Calculations on TiNb2AlC3 [R3m] with OFR2 (remark: doubtful: it includes the strain energy of another functional's geometry) yield a formation energy per atom of -0.43 eV per atom.
With BEEF-vdW, we obtain for tetragonal intermetallic CoPt₃ [P4/nmm] a magnetic moment per atom of 0.59 μB per atom. In experiments on Co0.25Pt0.75 (Pm-3m), the saturation moment per atom is 0.61 μB.
With LDA, we obtain for NbTa2Fe3 [P4/mmm] a volume per atom of 13.5 Å3/atom.
Calculations on hexagonal Sc₂MgSiO₆ [P-6m2] with rigid-ion Morse (force field) yield a minimum optical phonon frequency ω_min at the Γ point (imaginary modes negative) of -69.66 cm⁻¹.
Calculations on tetragonal In₄Ni₈Ti₂ScZr [I4/mmm] with r2SCAN yield a density of 8.221 g/cm3, a mean distance to the closest neighbouring atom of 2.639 Å, an a-axis lattice constant of 6.153 Å, a cell parameter along the c axis of 12.39 Å and a mean first-shell distance at the In site of 2.784 Å.
Calculations on ZnIn2Se4 [R3m] with r2SCAN+D3(BJ) yield a volume per atom of 26.1 Å3/atom. Experiment gives ZnIn2Se4 (I-4) a volume of 26.60 Å³/atom (diffraction).
With HSE06, we obtain for orthorhombic Ag₂ZnCl₄ (silver zinc chloride) [Ama2] a theoretical bandgap of 3.33 eV.
Calculations on LiMnAs [P4/nmm] with LDA (remark: not the ground state) yield a magnetic moment per atom of 0.87 μB per atom.
With GFN1-xTB (tight binding), we obtain for trigonal AlGaPAs [P3m1] (+1.5% (0001) biaxial strain) a volume per atom of 22.8 Å3/atom.
Calculations on tetragonal intermetallic VAu [P4/mmm] with LDA (remark: not the ground state; doubtful) yield a formation energy per atom of 0.03 eV per atom.
Calculations on monoclinic Ta₄HfC₃N [Cm] (-0.5% [100] uniaxial strain) with r2SCAN yield a mean density of states in a window of roughly ±0.2 eV centred on E_F of 0.408 states/eV per atom, a strain-induced change in total energy of 0.411 meV atom⁻¹ and a σ_uniaxial (tensile > 0) of -1.939 GPa.
With PBEsol, we obtain for tetragonal intermetallic TiNb₂NiCu₆ [P4mm] a formation energy per atom of 0.00 eV per atom.